First-principles data

We ran PET-MAD-S 1.6+D3(BJ) (machine-learned potential) on rocksalt potassium bromide [Fm-3m, No. 225] (under uniaxial strain of +1.5% in the [111] direction) and found that its volume is 35.2 Å³ per atom. In experiments on unstrained KBr (Fm-3m), the volume is 35.94 Å³/atom (diffraction).
We ran GGA-PBEsol on BiCa2I [Imma, No. 74] and found that its volume is 33.7 Å³ per atom.
We ran PET-OMat-S (machine-learned potential) on W3HfN2 [P4mm, No. 99] and found that its volume is 12.8 Å³ per atom.
When CdMg7 [P-6m2, No. 187] is calculated with r2SCAN meta-GGA, the volume is 21.9 Å³ per atom.